Simulation summary

At the GGA-PBEsol level, NaLi2As (Fm-3m) shows a cell volume per atom of 16 Å³/atom.

At the LAK level, hcp Mg (P6_3/mmc, No. 194) (at 2 GPa) shows an average Fermi velocity of 10.43 10⁵ m/s.

At the GGA-PBEsol level, ZrCu (P4/nmm) shows a room-temperature resistivity of 17 μΩ·cm. As measured, ZrCu (amorphous) has a resistivity of 178 μΩ cm (metallic glass).

According to HSE06@PBE, beta-cristobalite SiO2 (I-42d, No. 122) has a theoretical direct band gap of 7.691 eV. As measured, SiO2 (P42/mnm) has an optical gap of 8.75 eV (single crystal, 290 K, optical absorption threshold).